DFT results

| compound | symmetry | case | expt. | theory | remark | result |
|---|---|---|---|---|---|---|
| YAlN2 | P4/mmm | - | - | PW91 | without LO-TO splitting | top zone-centre optical mode 598 cm-1 |
| ordered SrCl0.4Br1.6 | #85 | - | - | PET-OMAD-S (machine-learned potential) | - | C44 13.63 GPa; Poisson's ratio from the Hill-averaged bulk and shear moduli 0.287; polycrystalline longitudinal sound velocity 3.341 km/s; polycrystalline transverse sound velocity 1.825 km/s; elastic Debye temperature θD 195.4 K |
| fluorite TiO2 | #225 | - | TiO2 (anatase, I41/amd): smallest direct gap = 3.98 eV (experiment quoted from earlier work) | HSE | - | theoretical direct band gap 3.367 eV |
| ScFe2 | Fd-3m | - | a = 7.039 Å (diffraction) | GGA-PBEsol | - | calculated density 6.498 g/cc; average nearest-neighbor distance 2.558 Å; lattice parameter a 6.841 Å; mean distance between the scandium site and the 16 closest atoms 2.868 Å |
| ordered W0.5Mo0.5Te2 | - | sheet, isotropic in-plane strain of -1% | - | Stillinger-Weber (force field) | without LO-TO splitting | top zone-centre optical mode 315 cm-1 |
| PbCl2 | #225 | -1.5% axial strain in the [110] direction | unstrained PbCl2 (orthorhombic, Pnma): band gap = 4.86 eV (5 K, from n=1 and n=2 excitons, assumed hydrogenic, exciton series) | LDA | - | theoretical energy band gap 3.0 eV |
| WO3 | #113 | (001) plane strained biaxially by +2.4%, remaining dimensions unchanged | - | PET-OMAD-S (machine-learned potential) | - | E_strained − E_unstrained 16.31 meV per atom; avg. in-plane stress (+ = tension) 6.962 GPa |
| W2Co3Ag | #166 | in the unit cell of Ti2Co3Ag | - | GGA-PBE | - | DOS within ~0.2 eV of EF 1.373 states/eV per atom; spin polarisation near the Fermi level -29.59 %; largest on-site spin moment 1.607 μ_B |
| Zn3MoN4 | #4 | - | Zn3MoN4 (Pmn21): volume = 12.33 Å³/atom (295 K, diffraction) | GGA-PBEsol | - | volume per atom 12 Å3/atom |
| NbWMo2Se8 | #187 | - | - | RPBE | - | DOS within ~0.4 eV of EF 0.220 states/eV per atom |
| PbSi2Ge3 | #22 | - | - | r²SCAN | doubtful: it includes the strain energy of another functional's geometry | energy relative to the ordered C222 structure 2.601 meV per atom |
| CuPt-ordered In0.5Ga0.5Sb | - | - | - | GGA-PBEsol | - | lattice parameter a 4.468 Å; lattice parameter c 21.94 Å; calculated density 5.623 g/cc; average nearest-neighbor distance 2.695 Å; d_min(Sb–first shell) 2.647 Å; maximum first-shell bond length around antimony 2.818 Å |